Compound	Symmetry	Case	Method	Remark	Result	expt.
Mg3Hg5S5Te3	P3m1	-	PBEsol	without LO-TO splitting	highest-frequency Γ mode without LO–TO splitting 353 1/cm	-
Hf-Ir-Rh-Ni compound HfIrRhNi	Pmmm	-	r2SCAN+rVV10	-	volume 14 Å³ per atom	-
Sr-Y-Al compound Sr3YAl8	P3m1	-	HSE06	-	density of electronic states g(E) within roughly 0.4 eV on either side of the Fermi level 0.455 states/eV per atom	-
cesium rubidium oxide CsRbO2	C222_1	-	GAM	doubtful: it includes the strain energy of another functional's geometry	mixing energy relative to CsO and RbO in the Cmce structure 6.368 meV per atom	-
CsCl-type IrAl	-	-0.75% uniaxial strain along [001]	r2SCAN-L	-	density of electronic states g(E) within roughly 0.2 eV on either side of the Fermi level 0.293 states/eV per atom; average Fermi velocity 3.530 10⁵ m/s; strain-induced change in total energy 0.693 meV per atom; uniaxial tensile stress (negative in compression) -1.961 GPa	-
zinc zirconium oxide Zn2ZrO4	Imma	-	PBEsol	-	static dielectric constant κ 19	-
Al-Au compound AlAu3	Pm-3m	-	r2SCAN+D3(BJ)	-	volume 17 Å³ per atom	-
GaAlNP	P3m1	-1.5% uniaxial strain along [11-20]	SevenNet-l3i5 (machine-learned potential)	-	volume 15 Å³ per atom	-
scandium gallium aluminum nitride ScGaAlN3	I4mm	+1.5% biaxial strain in the (110) plane	PET-MAD-S 1.6+D3(BJ) (machine-learned potential)	-	volume 10 Å³ per atom	-
CsPbBr2Cl	Cmc21	-	PET-OMat-S (machine-learned potential)	-	transverse wave speed c_T in a polycrystalline solid 1.216 km s⁻¹; Debye characteristic temperature from elastic data 119.2 K	-
zinc gallium zirconium nitride ZnGa2ZrN4	I-4	-	mTASK	doubtful	hole effective mass (harmonic mean over directions) 1.031 m₀	-
cubic tricopper nitride	-	+0.75% biaxial strain in the (001) plane	HSE06	-	volume 14 Å³ per atom	unstrained Cu3N (Pm-3m): volume 13.87 Å³/atom (diffraction)
Sn5Ge4Pb3	P3m1	-	r²SCAN	-	crystal density 6.420 g cm⁻³; avg. NN distance r_NN 2.706 Å; a-axis length 4.489 Å; c-axis length 22.31 Å; average of the 4 shortest interatomic distances from the Pb site 2.804 Å	-
Mg2AuAg	P4/mmm	-	PBEsol	-	lowest zone-center optical phonon frequency (negative if imaginary) 50.76 1/cm; ρ_ab (phonon-limited, 300 K) 4.982 micro-ohm cm; c-axis ρ_e-ph at 300 K 5.057 micro-ohm cm; EPC constant λ 0.289; electron mean free path at 300 K 20.02 nm	-
tungsten titanium carbide WTi4C5	I4/m	-	PBEsol	-	density of electronic states g(E) within roughly 0.2 eV on either side of the Fermi level 0.275 states/eV per atom; isotropic shear modulus μ (Hill approximation) 222.2 GPa; isotropic Young's modulus in the Voigt–Reuss–Hill (VRH) scheme 533.8 GPa; elastic stiffness c11 619.7 GPa; elastic stiffness c12 145.4 GPa; elastic stiffness c13 119.5 GPa	-
Ag-Hf-Zn compound AgHfZn4	P6/mmm	on the lattice of MgHfZn4	PBEsol	-	density of electronic states g(E) within roughly 0.2 eV on either side of the Fermi level 0.395 states/eV per atom; free-carrier plasma energy averaged over all directions 5.578 eV; bare in-plane plasma frequency ω_p,ab 4.988 eV; intraband plasma energy for polarisation parallel to the c axis 6.602 eV; (ρλ)_avg over directions 11.73 10⁻¹⁶ Ω m²; (ρλ)_ab 14.00 10⁻¹⁶ Ω m²	-